Simulation summary

Formula, Space group, Case, Theory, Remark, Result, experiment
MgTa2O6, P42/mnm, "(001) surface, 9.2 Å film", DFT-PBE, doubtful: it includes the strain energy of another functional's geometry, surface energy γ 1.89 J/m², -
triclinic ordered ScTa0.5Nb0.5O4, P1, -, GW (G0W0@PBE), -, theoretical electronic band gap 4.15 eV, -
trigonal ordered Sn0.5Ge0.5, P3m1, "neutral Sn vacancy (V_{Sn}) (next to 4 Sn), 32-atom supercell", DFT-PBE, -, electronic density of states near the Fermi level (within about 0.4 eV) 0.291 states/eV per atom, -
GaBP2, P3m1, "Ge substituting for Ga, 1 in 9", DFT-PBEsol, -, substitutional energy 1.12 eV, -
Hf2TiS6, C2/m, "sheet, 1 layer", PBE+D3(BJ), -, mean NN distance 2.480 angstrom; vertical distance between the top and bottom atoms 2.970 angstrom; a-axis length 3.548 angstrom; lattice parameter b 18.40 angstrom, -
rhombohedral PtTe, R-3m, "(11-20) surface, 6.0 Å slab", PW91, -, E_vac − EF 4.57 eV, -
TaW6, C2/m, "(001) surface, 7.0 Å film", DFT-PBEsol, -, electronic density of states near the Fermi level (within about 0.2 eV) 0.777 states/eV per atom, -
rhombohedral Ba3W2O9, R-3c, -, DFT-r2SCAN, -, theoretical largest energy gap near the Fermi level 3.866 eV; theoretical electronic gap between occupied and empty levels 3.866 eV, -
vacancy-ordered double perovskite Rb2SnCl6, -, "substitutional Bi impurity at the Sn site (Bi_{Sn}), 1 out of 4", r2SCAN+rVV10, -, total spin moment ms of the cell 1 Bohr magnetons; maximum local spin moment 0.112 Bohr magnetons, -
orthorhombic PtPdSi, Amm2, -, PET-OMat-S (machine-learned potential), -, atomic volume 14.6 A^3/atom, -
Al2PAs, R3m, "(11-20) surface, 5.9 Å film", PBE+D3, -, IP 5.36 eV, -
CaH4CdO4, -, "neutral H vacancy (site 2 of 2) in a sheet, 20-atom cell, from the pure elements", PET-OMat-S (machine-learned potential), -, energy of formation 3.18 eV, -
ThCr2Si2-type SrCo2P2, -, "(101) surface, 10.6 Å slab", DFT-PBE, -, E_vac − EF 4.37 eV, -
trigonal CaZn2Sb2, P-3m1, "(10-11) surface, 6.9 Å slab", DFT-r2SCAN, -, theoretical direct band gap 1.091 eV, "bulk CaZn2Sb2 (P-3m1): band gap 0.26 eV (polycrystal, thermal gap from the Seebeck maximum)"
rhombohedral Cu3AgO2, R-3m, -, DFT-PBE, -, density 6.204 g/cc; mean NN distance 1.919 angstrom; mean bond length at the Cu site for 2-fold coordination 1.842 angstrom, -
rhombohedral Sb2Se2Te, R3m, "ultrathin sheet, layer count 3", DFT (LDA), doubtful, IP 4.66 eV, -
trigonal K2TiF6, P-3m1, "(10-10) surface, 19.8 Å slab", DFT-r2SCAN, -, surface energy γ 0.25 J/m², -
trigonal Ga6As5N, P31m, -, HSE06+D4, -, theoretical electronic band gap 0.53 eV, -
moncheite (PtTe2), -, "(11-20) surface, 4.1 Å slab", DFT-PBE, -, mean NN distance 2.591 angstrom; z_max − z_min of the slab's atomic positions 1.779 angstrom; shortest interatomic distance 2.591 angstrom, -
Ruddlesden-Popper Ba2SnO4, -, "(001) surface, 13.3 Å slab", vdW-DF-cx, -, surface energy γ 0.73 J/m², -
TaNbCN, R3m, "(11-20) surface, 6.3 Å film", DFT-PBE, -, mean NN distance 2.093 angstrom; z_max − z_min of the slab's atomic positions 4.783 angstrom; shortest interatomic distance 2.030 angstrom, -
monoclinic LaYNb2O8, C2, "neutral O vacancy (V_{O}) (site 3 of 4), 24-atom supercell, referenced to the pure elements", DFT-PBE, doubtful: it includes the strain energy of another functional's geometry, energy of formation 5.76 eV, -
MgO, Fm-3m, -, PBE+D3, doubtful: it includes the strain energy of another functional's geometry, ΔHf -2.84 eV atom⁻¹, "formation enthalpy -601.6 kJ/mol, or -3.118 eV/atom (298 K, microcrystal)"
monoclinic ordered PtSSe0.6Te0.4, Cm, -, LAK, doubtful: it includes the strain energy of another functional's geometry, ΔHf -0.36 eV atom⁻¹, -
trigonal ordered LiCl0.5Br0.5, P3m1, -, DFT-HSE06, -, theoretical electronic band gap 6.43 eV, -
triclinic ordered Hf0.25Zr0.75O2, P1, "neutral Hf-on-Zr antisite defect (Hf_{Zr}) (site 3 of 3), 36-atom supercell", optB88-vdW, -, theoretical largest energy gap near the Fermi level 3.708 eV; theoretical electronic gap between occupied and empty levels 3.708 eV, -
HfZrN2, P4/mmm, "(110) surface, 4.5 Å film", DFT-PBEsol, -, electronic density of states near the Fermi level (within about 0.2 eV) 0.486 states/eV per atom, -
Zn2SSe, Pmc21, "(010) surface, 6.8 Å film", DFT-PBE, -, IP 5.67 eV, -
orthorhombic ordered Ga0.2Al0.8Sb, Imm2, "(010) surface, 10.9 Å slab", PBE0@PBE, -, theoretical electronic band gap 1.82 eV, "Ga0.2Al0.8Sb (alloy, F-43m): band gap 1.49 eV (300 K, cast ingot, p-type 8.6e17 to 2.8e18 cm-3, optical)"
orthorhombic MnCoP, Pnma, "(010) surface, 5.1 Å slab", DFT-PBEsol, -, electronic density of states near the Fermi level (within about 0.2 eV) 0.656 states/eV per atom; spin polarization near the Fermi level -9.95 %; maximum local spin moment 3.113 Bohr magnetons, -
tetragonal BiSbV2O8, P422, -, DFT-HSE06, -, theoretical electronic band gap 1.52 eV, -
monoclinic LaY3Ta2Nb2O16, C2, -, DFT-r2SCAN, -, atomic volume 12.7 A^3/atom, -